orthorhombic ZrGe2SiO8 in Cmm2, no. 35
functional: rigid-ion Morse (force field)
V/N: 10.0 A^3/atom

tetragonal Cs2LiAsI6 in P4/mmm, no. 123, +3% biaxial strain parallel to (001), zero out-of-plane strain
functional: PET-MAD-S 1.6 (machine-learned potential)
strain energy: 8.439 meV/atom
average in-plane normal stress (+ tensile, − compressive): 1.070 GPa

cadmium gallium oxide spinel
functional: DFT (PBE)
E_f: -1.63 eV per atom
measured: formation enthalpy -324.1 kcal/mol, or -2.008 eV/atom (298 K)

In3PAs2 in I-4m2
functional: MACE-MPA-0 (machine-learned potential)
ΔE vs. C2221 order: 5.354 meV/atom

monoclinic ordered Hf0.5Ti0.5O2 in Pc, no. 7
functional: DFT (PBEsol)
remark: doubtful
CBM effective mass: 2.87 m₀

orthorhombic Fe9Pt2Ge in Cmmm, no. 65, [100] axis strained uniaxially by -1%
functional: DFT (PBE)
cell parameter a: 5.164 angstrom
b-axis lattice constant: 15.71 angstrom
lattice parameter c: 3.735 angstrom
density: 10.58 g/cm³
avg. NN distance rNN: 2.563 angstrom
minimum first-shell distance around Pt: 2.582 angstrom

monoclinic YScSi2O7 in C2, no. 5, +3% biaxial strain parallel to (010), zero out-of-plane strain
functional: PET-OMAD-S+D3(BJ) (machine-learned potential)
strain energy: 24.14 meV/atom
average in-plane normal stress (+ tensile, − compressive): 10.14 GPa

FeVS2Te2, 2D slab
functional: MS2
remark: doubtful
E_vac − EF: 4.35 eV

c-boron monoarsenide, (001) biaxial strain, ε = -0.5%
functional: GFN1-xTB (tight binding)
V/N: 13.0 A^3/atom
measured: unstrained BAs (F-43m): volume 13.63 Å³/atom (diffraction)

Sc3In2N5 in R-3m, -0.75% biaxial strain in the (0001) plane
functional: DFT (PBE)
ε⊥ (normal to the (0001) plane): 0.377 %

tetragonal RuMo4 in I4/mmm, no. 139, at p = 4.5 GPa
functional: DFT-LDA
theoretical band-gap energy: 0.00 eV

monoclinic ordered Ta1.5Nb1.5CN2 in Cm, no. 8, (001) biaxial strain, ε = -1%
functional: DFT (PBEsol)
density of states N(E) averaged over approximately EF ± 0.4 eV: 0.331 states/eV per atom
strain energy: 4.350 meV/atom
average in-plane normal stress (+ tensile, − compressive): -6.760 GPa

rocksalt lutetium monobismuthide, [111] axis strained uniaxially by -0.8%
functional: PBEsol+D3(BJ)
V/N: 27.5 A^3/atom

monoclinic VFeP2S6 in C2, no. 5, at p = 4 GPa
functional: rVV10
magnetic moment: 0.10 Bohr magnetons per atom

orthorhombic ordered Ba0.5Sr0.5TiO3 in Amm2, no. 38
functional: HSE06 hybrid DFT
theoretical band-gap energy: 3.49 eV
measured: Ba0.5Sr0.5TiO3 (alloy, Pm-3m): band gap 3.46 eV (film, optical absorption edge)

hexagonal NbAl in P-6m2, no. 187
functional: DFT (PBE)
theoretical band-gap energy: 0.00 eV

monoclinic ordered Hf0.5Zr0.5GeO4 in Cm, no. 8
functional: DFT (PBEsol)
V/N: 12.6 A^3/atom

YLiTi2O6 in Pmn21
functional: PW91
remark: doubtful
hole eff. mass (directional harmonic avg.): 1.857 m₀

antiperovskite Sr3SnO in Pm-3m
functional: HSE06 hybrid DFT
theoretical band-gap energy: 0.00 eV

spinel disodium tungstate, [111] axis strained uniaxially by -3%
functional: DFT (PBEsol)
hole eff. mass (directional harmonic avg.): 4.237 m₀
strain energy: 2.736 meV/atom
uniaxial stress (+ tensile, − compressive): -2.153 GPa

orthorhombic TiNbSi4 in Pmma, no. 51, -4.5% biaxial strain parallel to (001), zero out-of-plane strain
functional: DFT (PBEsol)
density of states N(E) averaged over approximately EF ± 0.4 eV: 0.318 states/eV per atom
strain energy: 90.27 meV/atom
average in-plane normal stress (+ tensile, − compressive): -25.05 GPa

orthorhombic MnFePdNi5 in Pmm2, no. 25
functional: PET-OMat-S (machine-learned potential)
B0: 165 GPa

NdLaS6, 2D slab
functional: DFT (PBEsol)
density of states N(E) averaged over approximately EF ± 0.2 eV: 0.618 states/eV per atom
spin polarization around the Fermi energy: 71.77 %
largest atomic spin magnetic moment: 2.872 Bohr magnetons

CuPt-ordered GaP0.5As0.5
functional: PET-OMat-S (machine-learned potential)
wavenumber of the lowest-lying optical phonon at the Brillouin zone centre (negative if imaginary): 65.39 cm-1